First-principles data

formula, space group, case, theory, result, experiment
Na3ScPu2Se6, C2/m, -, hybrid DFT (HSE06), calculated least direct gap 2.46 eV, -
orthorhombic Ca4PS2, #63, -, hybrid DFT (HSE06), calculated least direct gap 0.84 eV, -
orthorhombic ZnCa2O3, #36, -, GW (G0W0@r2SCAN), calculated least direct gap 4.87 eV; quasiparticle weight at valence top 0.77; quasiparticle weight at conduction bottom 0.84; calculated band gap with spin-orbit coupling 4.84 eV; calculated least direct gap with spin-orbit coupling 4.87 eV, -
triclinic CdAg2F6, #2, -, hybrid DFT (HSE06), calculated least direct gap 2.94 eV, -
monoclinic Cu2SiSe3, #9, -, GW (G0W0@r2SCAN), calculated least direct gap 1.36 eV; calculated band gap with spin-orbit coupling 1.34 eV; calculated least direct gap with spin-orbit coupling 1.34 eV, -
triclinic MnNa6F12, #2, -, r2SCAN+U, calculated least direct gap 0.88 eV, -
marcasite-type FeSe2, #58, -, GW (G0W0@r2SCAN), calculated least direct gap 1.32 eV; quasiparticle weight at valence top 0.71; quasiparticle weight at conduction bottom 0.67; calculated band gap with spin-orbit coupling 0.88 eV; calculated least direct gap with spin-orbit coupling 1.34 eV, band gap = 0.9 eV
orthorhombic ordered Cd0.75Zn0.25O, #31, -, GW (G0W0@HSE06), calculated least direct gap 2.08 eV; calculated band gap with spin-orbit coupling 2.06 eV; calculated least direct gap with spin-orbit coupling 2.06 eV, "Cd0.75Zn0.25O (alloy, Fm-3m): optical gap = 2.8 eV"
rhombohedral Hg3LiRb2F12, #148, -, hybrid DFT (HSE06), calculated least direct gap 3.23 eV; calculated band gap with spin-orbit coupling 2.17 eV, -
rhombohedral CrZnF6, #148, -, GW (G0W0@r2SCAN), calculated least direct gap 2.97 eV; calculated band gap with spin-orbit coupling 2.88 eV, -
cubic Rh4InLiO8, #216, -, GW (G0W0@r2SCAN), calculated least direct gap 1.94 eV; calculated band gap with spin-orbit coupling 1.95 eV; calculated least direct gap with spin-orbit coupling 1.95 eV, -
tetragonal InAgS2, -, r²SCAN-relaxed geometry, G0W0@HSE06, calculated least direct gap 1.98 eV, "band gap = 1.9 eV (chalcopyrite, direct, at unspecified low temperature, electroreflectance)"
rhombohedral CoK2Te3O12, #166, -, DFT (r2SCAN), calculated least direct gap 0.74 eV; calculated band gap with spin-orbit coupling 0.59 eV, -
Tl2MgPaSe4, P2/m, -, r2SCAN+rVV10, calculated least direct gap 0.60 eV, -
Ruddlesden–Popper Ti2Sr3O7, #139, r²SCAN-relaxed geometry, G0W0@HSE06, calculated least direct gap 4.36 eV, -
AgCu2SbSe4, I-42m, -, GW (G0W0@HSE06), calculated least direct gap 0.34 eV; quasiparticle weight at valence top 0.69; quasiparticle weight at conduction bottom 0.73, -